First-principles data

Task: estimate the SCAN result for V5Si3 (space group I4/mcm).
Answer: μ_spin(V) 0.58 Bohr magnetons

Q: What does MS2 give for Ni2HfGa (space group Fm-3m)?
A: The a-axis lattice constant is 5.992 angstrom.
When it is measured, a = 6.045 Å (diffraction).

Q: What does B3LYP give for farringtonite Mg3(PO4)2 (space group P21/c)?
A: The calculated energy band gap is 7.30 eV.

Q: What does PET-OMat (a learned potential that was trained on PBE), at its own relaxed structure and not DFT's give for rock-salt RbH (space group Fm-3m)?
A: The formation energy from the elements is -0.16 eV/atom.
In the lab, it shows a formation enthalpy of -52.3 kJ/mol (powder, tabulated standard enthalpy of formation).